- ordered Ge0.75Si0.25 (space group P-4m2): HSE06 calculated direct gap E_g,dir 1.255 eV
- In (space group I4/mmm): PBE bulk modulus B 35 GPa; vs experiment: bulk modulus = 41.8 GPa (synchrotron powder X-ray diffraction to 56 GPa)
- ordered W0.5Mo0.5GeSi (space group P4mm): PBEsol bulk modulus B 205 GPa
- beta-cristobalite SiO2 (space group I-42d), -3% biaxial strain in the (110) plane: r2SCAN calculated VBM–CBM gap 6.75 eV; vs experiment: unstrained SiO2 (hexagonal, P3121): band gap = 8.9 eV (direct)
- TiAl3-type TaGa3, (001) in-plane biaxial strain of +2.4%, no out-of-plane cell relaxation: PBEsol density of states within about 0.2 eV of the Fermi energy 0.239 states/eV per atom, orientationally averaged unscreened plasma frequency 2.793 eV, basal-plane Drude plasma energy ħω_p 2.875 eV, c-axis Drude plasma frequency 2.621 eV, (ρλ)_avg over directions 32.30 10⁻¹⁶ Ω m², in-plane ρλ product 33.11 10⁻¹⁶ Ω m²
- ordered In0.25Al0.75Sb (space group P-43m): GW (G₀W₀@PBEsol) calculated direct gap E_g,dir 1.397 eV
- InAl3As4 (space group P-43m): PBEsol lowest optical phonon frequency at Γ (imaginary shown as negative) 65.90 cm-1, average κ_L at 300 K 24.19 W/m·K, directionally averaged lattice thermal conductivity at 300 K without isotope scattering 24.23 W/m·K
- HfMoN2 (space group P-6m2): r2SCAN bulk modulus B 303 GPa
- BeZnS2 (space group P-4m2), -2.4% axial strain in the [001] direction: PBEsol direction-averaged hole mass m_h (harmonic mean) 0.429 m₀, polycrystalline shear modulus in the Voigt-Reuss-Hill approximation 46.41 GPa, Young's modulus (Voigt–Reuss–Hill average) 119.0 GPa, C11 158.3 GPa, C12 40.20 GPa
- Hf2TiC3 (space group P-3m1): PBEsol electron-phonon resistivity at 300 K 14.6 μΩ·cm
- cubic tantalum monocarbide: r2SCAN density of states within about 0.2 eV of the Fermi energy 0.302 states/eV per atom, Fermi velocity averaged over the Fermi surface 10.01 10⁵ m/s, orientationally averaged unscreened plasma frequency 8.434 eV, (ρλ)_avg over directions 7.007 10⁻¹⁶ Ω m²; vs experiment: plasma energy = 7.9 eV (fit to optical phase data)
- ordered Ge0.25Si0.75 (space group P3m1), -0.8% biaxial strain parallel to (0001): AM05 average volume per atom 20.5 A^3/atom
- KMgSb (space group P4/nmm): PBEsol bulk modulus B 24 GPa
- TiWN (space group P3m1): MACE-MPA-0 (machine-learned potential) C44 16.21 GPa, ν_H 0.400, aggregate compressional wave velocity V_P 4.683 km/s, transverse elastic wave velocity in the polycrystal 1.913 km/s, Debye temperature (elastic) 281.6 K
- SrSi2 (strontium disilicide) (space group P-3m1): WC bulk modulus B 58 GPa; vs experiment: SrSi2 (SrSi2 type, P4332): bulk modulus = 50.3 GPa
- zinc blende Si0.5Ge0.5, -1% biaxial strain parallel to (001): PBE average volume per atom 21.8 A^3/atom
- ScAlN2 (space group P4/nmm), +1.6% biaxial strain in the (001) plane: PBEsol polycrystalline shear modulus in the Voigt-Reuss-Hill approximation 159.8 GPa, Young's modulus (Voigt–Reuss–Hill average) 379.6 GPa, C11 398.9 GPa, C12 28.05 GPa, C13 136.2 GPa
- hexagonal cadmium(II) selenide, at a pressure of 4 GPa: PBE average volume per atom 27.9 A^3/atom; vs experiment: CdSe (P63mc) at ambient pressure: volume = 28.05 Å³/atom (diffraction)
- GaAlBP3 (space group P3m1): PBEsol (remark: without LO-TO splitting) highest-frequency Γ mode without LO–TO splitting 706 cm-1
- TiRu2Ga (space group P4/mmm): PBEsol (remark: without LO-TO splitting) highest-frequency Γ mode without LO–TO splitting 270 cm-1
- K2MgI4 (space group I4/mmm): PBE average volume per atom 43.5 A^3/atom
- 9R metallic lithium (space group R-3m), +1.12% shear, axes [11-20] and [0001]: AM05 calculated VBM–CBM gap 0.00 eV; vs experiment: unstrained Li (R-3m): band gap = 0 eV (a metal, no gap)
- NiCu2Ag (space group P4/mmm), at the lattice parameters of NiCu2Zn: PBEsol density of states within about 0.2 eV of the Fermi energy 0.498 states/eV per atom, max. atomic spin moment m_s 0.000 μB
- ZnO (zinc(II) oxide) (space group F-43m), +1% axial strain in the [001] direction: GW (G₀W₀@PBE) calculated direct gap E_g,dir 1.795 eV; vs experiment: unstrained ZnO (zinc blende, F-43m): band gap = 3.27 eV